Calculated properties

Compound & Space group & Case & Method & Result & expt. \\
\hline
monoclinic Ni₃PtSi₄ & #6 & biaxial ε∥ = -0.5%, (100) plane & DFT (PBE) & average DOS within approximately ±0.2 eV of the Fermi level 0.297 states/eV per atom; elastic strain energy 0.601 meV per atom; average in-plane normal stress (+ tensile, − compressive) -1.457 GPa & - \\
trigonal SnVS₄ & #156 & ↑↓↑↓ spin stacking of (0001) planes & PBE+D3(BJ) & maximum local spin moment 1.106 μB; energy relative to the ferromagnetically initialized configuration -0.12 meV per V atom & - \\
trigonal magnesium orthosilicate & #164 & - & DFT (PBE) & D_calc 3.084 g/cm^3; mean nearest-neighbour distance 1.738 angstrom; lattice constant a 5.385 angstrom; unit cell dimension c 6.031 angstrom; shortest distance between magnesium and a neighbouring atom 1.850 angstrom & Mg2SiO4 (olivine, Pnma): density 3.22 g/cm³ \\
trigonal ordered Sn₀.₅Ge₀.₂₅Si₀.₂₅ & #156 & - & DFT (PBEsol) & volume per atom 27.6 Å3/atom & - \\
orthorhombic Sn₂Au₂CuMn₃ & #38 & +1% axial strain in the [100] direction & vdW-DF-C09 & volume per atom 16.1 Å3/atom & - \\
hexagonal tungsten disulfide & #194 & biaxial ε∥ = +2%, (0001) plane & PBE+D3(BJ) & ε(0) 11.9 & - \\
AgCuPtSn & F-43m & - & DFT (PBE) & heat of formation -0.11 eV per atom & - \\
hcp titanium & - & +0.5% axial strain in the [11̄00] direction & DFT (LDA) & volume per atom 16.2 Å3/atom & unstrained Ti (P63/mmc): volume 17.66 Å³/atom (diffraction) \\